{"formula": "MnBi2Te4", "sg": "R-3m", "case": "-4.5% uniaxial deformation along [11-20]", "xc": "PBE+D3(BJ)", "volume [Å³ per atom]": 30, "measured": "unstrained MnBi2Te4 (R-3m): volume 31.69 Å³/atom (diffraction)"}
{"formula": "KNbO3", "sg": "P4mm", "xc": "HSE06", "calculated smallest direct gap [eV]": 3.830}
{"formula": "chalcopyrite CuGaSe2", "sg": "I-42d", "case": "+0.5% uniaxial strain along [001]", "xc": "PBEsol+D3(BJ)", "remark": "without LO-TO splitting", "top optical phonon [cm⁻¹]": 257, "measured": "unstrained CuGaSe2 (I-42d): highest zone-centre phonon 257 cm⁻¹ (polarised infrared reflectivity)"}
{"formula": "Ba2ZrTiO6", "sg": "Pmm2", "case": "-2.25% equibiaxial strain in (001)", "xc": "MACE-MPA-0 (machine-learned potential)", "volume [Å³ per atom]": 14}
{"formula": "CaCu5-type YCu5", "sg": "P6/mmm", "case": "-0.5% equibiaxial strain in (0001)", "xc": "r2SCAN", "strain normal to the (0001) plane [%]": 0.425}
{"formula": "SnGeTe2", "sg": "R3m", "xc": "PET-MAD-S 1.6 (machine-learned potential)", "volume [Å³ per atom]": 30}
{"formula": "Nb2AsP", "sg": "Imm2", "case": "+1.5% shear strain between [010] and [100]", "xc": "PBEsol", "energy relative to the unstrained cell [meV/atom]": 2.201, "shear stress [GPa]": 2.877}
{"formula": "MoSeTe", "case": "sheet", "xc": "PBE", "remark": "doubtful", "ionization potential [eV]": 5.5}
{"formula": "InGa6Sb7", "sg": "R3m", "case": "uniaxial ε_[11-20] = +2%, ε_⊥ = 0", "xc": "PBE", "energy relative to the unstrained cell [meV/atom]": 2.643, "uniaxial stress, positive in tension [GPa]": 1.446}
{"formula": "Cu2InScO4", "sg": "P-3m1", "xc": "PBE", "mean electron mass [electron masses]": 0.48}
{"formula": "Ga3AlP2Bi2", "sg": "Amm2", "xc": "PBEsol+D3", "calculated band gap [eV]": 0.0}
{"formula": "wolframite-type scandium tantalate", "sg": "P2/c", "xc": "PBE", "energy relative to the P-4m2 structure [meV/atom]": -154.4}